RbMgHfF7 (Cmcm) by r²SCAN → ion-clamped dielectric constant (r²SCAN) 2.16
AuIn2 (Fm-3m) by GGA-PBEsol → V/N 23.3 Å3/atom [measured: volume 22.91 Å³/atom (diffraction)]
Bi2F8Sr (C2/m) by HSE → computed min. direct gap 5.94 eV
O2Sn (Imm2) by r²SCAN → heat of formation -1.73 eV per atom [measured: O2Sn (cassiterite, P42/mnm): formation enthalpy -581 kJ/mol (298 K)]
Na2NiO4Ti (P2/m) by r2SCAN+U → density ρ 4.30 g/cm³, energy relative to the most stable decomposition products 12 meV atom⁻¹ [measured: Na2NiO4Ti (NaFeO2 type, R-3m): density 4.29 g/cm³ (X-ray density)]
B12Ce3N2 (I4/mmm) by r²SCAN → heat of formation -0.77 eV per atom
AgLa2NaS4 (R-3m) by the learned potential PET-MAD, at its own relaxed structure and not DFT's → mean atomic volume of the MLFF-optimized structure 24.57 Å3/atom, MLIP formation energy (MLIP-relaxed structures) -1.849 eV per atom, ΔE_MLIP vs. competing phases (all phases MLIP-relaxed) 46 meV atom⁻¹
TiTa8Te (P4/nmm) by r2SCAN+rVV10 → density ρ 14.37 g/cm³, energy relative to the most stable decomposition products 34 meV atom⁻¹, crystal binding energy relative to isolated atoms 7.55 eV per atom, N(E_F) 1.06 per eV per atom
ZnInSnN3 (C222) by r²SCAN → density ρ 6.66 g/cm³, energy relative to the most stable decomposition products 20 meV atom⁻¹, crystal binding energy relative to isolated atoms 3.66 eV per atom
Cr2F5 (C2/c) by r2SCAN+rVV10 → max. atomic moment 3.02 μB, spontaneous magnetization 0.00 T, energy by which FM order is favored over the best competing order -10 meV per magnetic atom [measured: ordered moment 2.66 μB (for Cr, 2 K, neutron powder diffraction)]
B6Co15Ni8 (Fm-3m) by r²SCAN → density ρ 8.45 g/cm³, energy relative to the most stable decomposition products 31 meV atom⁻¹, crystal binding energy relative to isolated atoms 5.14 eV per atom, N(E_F) 0.51 per eV per atom
B2PS3W (P-3m1) by HSE → computed min. direct gap 1.90 eV